compound  symmetry  system  experiment  functional  result
monoclinic Y₆C₂N  C2/m  -  -  r2SCAN+rVV10  magnetic moment 0.11 μB per atom
tetragonal SrInBi  P4/nmm  start: r²SCAN  -  G0W0 from r2SCAN  lifetime of electrons at 2 eV by G0W0 7.0 fs; inelastic mean free path of electrons at 2 eV by G0W0 5.7 nm; lifetime of holes at 2 eV by G0W0 1.2 fs; inelastic mean free path of holes at 2 eV by G0W0 0.5 nm; inelastic mean free path of electrons at 5 eV by G0W0 1.5 nm
ScNb4C4  I4/m  -  -  r²SCAN  bulk modulus 225 GPa
hexagonal Y₂In  P6₃/mmc  -  -  r²SCAN  density 5.70 g/cm³; energy above competing phases -3 meV/atom; cohesive energy 4.04 eV/atom; states at Fermi level 0.59 per eV per atom
orthorhombic Ag₂O₃  Fdd2  -  -  DD-r2SCANH with spin-orbit coupling  excess of the least direct gap over the band gap by DD-r2SCANH 0.21 eV
orthorhombic La₃Mg₇In₄(012) surface  Immm  -  -  r2SCAN+rVV10  work function 3.51 eV
PbHfS3  Pnma  temperature: 300, carriers: electrons, doping: 19  -  r²SCAN  ratio of the best axis's peak power factor with electrons at 300 K by AMSET to the worst axis's at that doping 43.8; peak figure of merit with electrons at 300 K for an assumed lattice 0.15; electrons' deformation potential 2.2 eV; electronic permittivity, as AMSET was given it 8.1
Mg4ZnTe5  R3m  temperature: 300, grain: 1  -  Boltzmann equation in r2SCAN+rVV10  mean lattice thermal conductivity at 300 K by the Boltzmann equation in r2SCAN 8.58 W/(m K); lattice thermal conductivity in its worst direction at 300 K by the Boltzmann equation in r2SCAN 7.61 W/(m K); ratio of the best direction's lattice thermal conductivity to the worst's at 300 K by the Boltzmann equation in r2SCAN 1.19; mean width of the phonons, as a share of their frequency, at 300 K by the Boltzmann equation in r2SCAN 0.90 %; share of the lattice thermal conductivity that is tunnelling between modes at 300 K by the Boltzmann equation in r2SCAN 1.23 %; mean lattice thermal conductivity in grains of 1 nm at 300 K by the Boltzmann equation in r2SCAN 0.362 W/(m K)
tetragonal Ag₂SiP₂  I4̄2d  element: Ag  -  r2SCAN, harmonic  root-mean-square displacement of Ag along one axis at 298 K by r2SCAN 0.145 Å
MoIr2  Pnma  -  -  r2SCAN, from the optical spectrum  plasma energy of the free electrons 3.91 eV
BaTm2NiO5  Immm  -  volume 13.41 Å³/atom (diffraction)  r2SCAN+U, at 300 K with vibrations  volume at 300 K with vibrations by r2SCAN+U 13.39 Å³ per atom
triclinic Ag₂HgGeSe₃S  P1  -  -  r2SCANh  formation energy -0.30 eV per atom